Calculated properties

| formula | space group | system | method | remark | result | measured |
|---|---|---|---|---|---|---|
| AgCuO | Cmme | - | PBEsol | - | mean atomic volume 14.6 A^3/atom | - |
| Sn₂SbNbO₆ | Pmm2 | - | HSE06 | - | calculated energy gap 0.00 eV | - |
| SrMg₂CaH₈ | P-3m1 | - | HSE03 | - | calculated energy gap 3.25 eV | - |
| La2TiMoN4 | P-6m2 | - | PET-MAD-S 1.6 (machine-learned potential) | - | formation enthalpy -1.17 eV per atom | - |
| HfZr₂NbO₈ | P-4m2 | - | MACE-MPA-0 (machine-learned potential) | - | mean atomic volume 11.4 A^3/atom | - |
| Ga₂AlN₃ | P3m1 | - | LDA | - | a 3.129 Å; lattice constant c 7.661 Å; mass density 5.328 g/cm³; mean NN distance 1.904 Å; minimum distance from Al to its nearest neighbors 1.878 Å; d_max from Al to its first coordination shell 1.901 Å | - |
| TiTaW₂N₄ | P3m1 | - | PET-OMAD-S (machine-learned potential) | without LO-TO splitting | highest phonon wavenumber at q = 0 (without LO–TO splitting) 712 cm^-1 | - |
| TaNb₃P₄ | Pmm2 | - | PBEsol | - | mean atomic volume 15.5 A^3/atom | - |
| ZrGeO4 | I-4m2 | -1.5% biaxial strain in the (110) plane | HSE06@PBE | - | calculated Eg^dir 5.084 eV | - |
| Ni3Sb | Pm-3m | - | MACE-MPA-0 (machine-learned potential) | - | formation enthalpy -0.14 eV per atom | Ni3Sb (δ, Pmmn): formation enthalpy = -75.3 kJ/mol |
| Sr₂NbZrO₆ | P4/mmm | - | PBE | - | lowest zone-centre optic mode frequency (negative when imaginary) 27.38 cm^-1 | - |
| shandite Co₃Sn₂S₂ | - | - | PBEsol | - | net spin moment 0.14 μ_B/atom | saturation moment per atom = 0.1243 μB (powder, magnetisation) |
| CdS (cadmium sulphide) | R3m | started as R3m (form 2) | PBE | - | mass density 4.596 g/cm³; mean NN distance 2.568 Å; a 4.197 Å; lattice constant c 51.33 Å; closest interatomic contact involving cadmium 2.567 Å | CdS (P63mc): density = 4.82 g/cm³ (300 K) |
| HgCdOSe | P3m1 | - | PBEsol | - | formation enthalpy -0.42 eV per atom | - |
| Ti2CN | P4/mmm | - | LDA (VWN) | - | DOS at EF 0.314 states/eV per atom; Fermi-surface average of vF 6.021 10⁵ m/s | - |
| Cd₂SeSO₈ | Amm2 | - | SevenNet-0 (machine-learned potential) | without LO-TO splitting | highest phonon wavenumber at q = 0 (without LO–TO splitting) 1094 cm^-1 | - |